According to hybrid DFT (HSE06), fluorite-type AuIn$_{2}$ (-1.6% strain applied along the [111] axis) has a volume of 24 Å³/atom. In the lab, unstrained AuIn2 (Fm-3m) shows a volume of 22.91 Å³/atom (diffraction). According to N12, AgAlSiS$_{4}$ [I$\bar{4}$] has a volume of 22 Å³/atom.